Calculated properties

compound & symmetry & case & experimental value & theory & energy of formation [eV/atom] \\
\hline
Pb3MgNb2O9 (lead magnoniobate) & C2/m, monoclinic & - & - & r²SCAN & -2.28 \\
ordered NaAsSe0.5S1.5 & P1, triclinic & - & - & r²SCAN & -0.70 \\
ScNbBeSi & Amm2, orthorhombic & - & - & r²SCAN & -0.50 \\
RbAlTe2 & I-4m2, tetragonal & - & - & r2SCAN+rVV10 & -0.90 \\
Cu2Si9P5 & Pmm2, orthorhombic & - & - & r²SCAN & -0.13 \\
CoO2H (cobalt(III) oxyhydroxide) & Pnnm, orthorhombic & spin polarisation off & - & r2SCAN+U & -1.17 \\
K2CaSnTe4 & I-42m & - & - & r2SCAN+rVV10 & -1.08 \\
CaIn5N2 & P-3m1, trigonal & - & - & r2SCAN+rVV10 & -0.37 \\
Zn2Pt3O8 & R-3m, rhombohedral & - & - & r²SCAN & -0.91 \\
SrAlO(BO3) & Pccn, orthorhombic & - & - & GGA-PBEsol & -2.94 \\
ThRhH5 & P-6m2 & - & - & r²SCAN & -0.28 \\
Cs2SnI4 & I4/mmm & - & - & r2SCAN+rVV10 & -1.25 \\
LuNi2Si2 & I4/mmm & - & - & r²SCAN & -0.84 \\
La3B2N3 & Cm & - & - & r²SCAN & -1.26 \\
Cu2GeTe3 (copper germanium telluride) & Pm, monoclinic & - & Cu2GeTe3 (phase not stated): formation enthalpy -92 kJ/mol (298 K, EMF) & rev-vdW-DF2 & -0.04 \\
YNiGa2 & Cmcm, orthorhombic & - & - & r²SCAN & -0.69 \\
ordered Sr0.5Ca3.5Pd & Fm-3m, cubic & - & - & r²SCAN & -0.30 \\
RbGaO2 & Cmce, orthorhombic & spin polarisation off & - & r²SCAN & -1.99 \\
LiMnSe2 & P4/mmm, tetragonal & - & - & r²SCAN & -0.93 \\
KGeTaO5 & C2/c, monoclinic & - & - & r²SCAN & -2.50 \\
ordered Mg3.5Hg0.5Ta2O9 & P3, trigonal & - & - & r2SCAN+rVV10 & -2.94 \\
BaMg2RhH8 & Pmmm, orthorhombic & - & - & GGA-PBEsol & -0.41 \\
SrSn2N2 & R3m, rhombohedral & - & - & r²SCAN & -0.25 \\
SrSc2S4 & Cmcm, orthorhombic & - & - & HSE & -2.21 \\
Al(IO3)2F & P4bm & - & - & r²SCAN & -1.22 \\
Cd2AsI & I-42d, tetragonal & - & - & r2SCAN+rVV10 & -0.35 \\
Ba2CaTi3O9 & Amm2, orthorhombic & - & - & r²SCAN & -3.40 \\
NaAcPo2 & P-3m1, trigonal & - & - & HSE & -1.36 \\
BiTeCl (bismuth tellurium chloride) & Pnma, orthorhombic & - & BiTeCl (P63mc): formation enthalpy -165 kJ/mol, or -0.571 eV per atom (give or take 0.023, at 298 K, from vapour pressures) & r2SCAN+rVV10 & -0.64 \\
TlCNO & Ima2, orthorhombic & - & - & r2SCAN+rVV10 & 0.21 \\
Lu(NO2)Cl2 & Amm2 & - & - & rev-vdW-DF2 & -1.59 \\
Sr5Cu6ThO12 & C2/m & - & - & r2SCAN+rVV10 & -2.15 \\